Q: What does DFT-r2SCAN give for LiPt (space group P6̄m2, #187)?
A: The mean atomic volume is 14 Å^3/atom.
In experiments on it, the volume is 13.62 Å³/atom (diffraction).

Task: estimate the r2SCAN+rVV10 result for Li₅InSe₄ (space group Pmmn, #59).
Answer: mean atomic volume 22 Å^3/atom

Q: What does DFT-PBEsol give for Cr₃GeN (space group P4̄2₁m, #113)?
A: The mean atomic volume is 11 Å^3/atom.
As measured, it has a volume of 11.59 Å³/atom (diffraction).

Q: What does r2SCAN+rVV10 give for CaMgS2 (space group R-3m)?
A: The mean atomic volume is 20 Å^3/atom.

Task: estimate the DFT-HSE06 result for La₃AgSnS₇ (space group P6₃, #173).
Answer: mean atomic volume 24 Å^3/atom

Task: estimate the DFT-r2SCAN result for Ca7Ce8Re8InH48 (space group F-43m).
Answer: mean atomic volume 11 Å^3/atom

Q: What does B3LYP give for Pb₇GaZr₈O₂₄ (space group P1, #1)?
A: The mean atomic volume is 15 Å^3/atom.

Q: What does DFT-HSE06 give for double perovskite Ba₂YSbO₆?
A: The mean atomic volume is 15 Å^3/atom.

Q: What does r2SCAN+rVV10 give for Cs₂Sb₃Te₆ (space group C2/m, #12)?
A: The mean atomic volume is 40 Å^3/atom.

Task: estimate the DFT-r2SCAN result for SnTaS2 (space group P63/mmc).
Answer: mean atomic volume 21 Å^3/atom
Measurements on it find a volume of 20.49 Å³/atom (diffraction).

Q: What does DFT-r2SCAN give for Mg36N (space group P-3m1) (no spin)?
A: The mean atomic volume is 22 Å^3/atom.

Task: estimate the r2SCAN+rVV10 result for AgPd₂Se₃ (space group P3̄m1, #164).
Answer: mean atomic volume 20 Å^3/atom

Q: What does DFT-r2SCAN give for La₆CoIn₂ (space group Amm2, #38)?
A: The mean atomic volume is 31 Å^3/atom.

Task: estimate the DFT-r2SCAN result for ZnMo₂O₄ (space group Ima2, #46).
Answer: mean atomic volume 11 Å^3/atom

Task: estimate the DFT-r2SCAN result for Ir4Al (space group I4/m).
Answer: mean atomic volume 14 Å^3/atom

Q: What does r2SCAN+rVV10 give for zinc telluride (space group P6₄22, #181)?
A: The mean atomic volume is 25 Å^3/atom.
Experiment gives ZnTe (F-43m) a volume of 28.22 Å³/atom (diffraction).

Task: estimate the revTPSS result for ZnGa (space group Cmcm, #63).
Answer: mean atomic volume 16 Å^3/atom

Task: estimate the r2SCAN+U result for 2H-BaNiO3 (space group P63/mmc).
Answer: mean atomic volume 13 Å^3/atom
Measurements on it find a volume of 13.20 Å³/atom (diffraction).

Task: estimate the DFT-r2SCAN result for Pt₃CuAl (space group Cmmm, #65).
Answer: mean atomic volume 14 Å^3/atom

Task: estimate the r2SCAN+rVV10 result for Cs6CaTe4 (space group P63mc).
Answer: mean atomic volume 51 Å^3/atom

Q: What does DFT-r2SCAN give for HfZr5BN5 (space group C2/m) (no spin)?
A: The mean atomic volume is 12 Å^3/atom.

Task: estimate the r2SCAN+rVV10 result for Zr₃Ge (space group P4₂/n, #86).
Answer: mean atomic volume 21 Å^3/atom

Task: estimate the DFT-r2SCAN result for Sr8Y3Cu8ZrNb4O32 (space group Cm).
Answer: mean atomic volume 12 Å^3/atom

Task: estimate the DFT-r2SCAN result for FeSn4 (space group Cmme).
Answer: mean atomic volume 25 Å^3/atom

Q: What does DFT-PBEsol give for Cr₃Si₄ (space group I4/mmm, #139)?
A: The mean atomic volume is 12 Å^3/atom.

Q: What does DFT-HSE06 give for Bi₂ZrO₅ (space group Pnma, #62)?
A: The mean atomic volume is 13 Å^3/atom.

Q: What does DFT-r2SCAN give for TlCdHfF7 (space group Cmcm)?
A: The mean atomic volume is 16 Å^3/atom.

Q: What does DFT-PBEsol give for WC-type NbN (space group P-6m2)?
A: The mean atomic volume is 11 Å^3/atom.
In the lab, it shows a volume of 10.44 Å³/atom (diffraction).

Q: What does DFT-r2SCAN give for NaAg₅In (space group I4̄m2, #119)?
A: The mean atomic volume is 20 Å^3/atom.

Task: estimate the r2SCAN+rVV10 result for Ag₃Sb₄Te₈ (space group P2/m, #10).
Answer: mean atomic volume 32 Å^3/atom

Q: What does DFT-r2SCAN give for Ba₂NiO₄ (space group I4/mmm, #139)?
A: The mean atomic volume is 15 Å^3/atom.

Task: estimate the DFT-r2SCAN result for Ni₂InSbO₆ (space group R3, #146).
Answer: mean atomic volume 11 Å^3/atom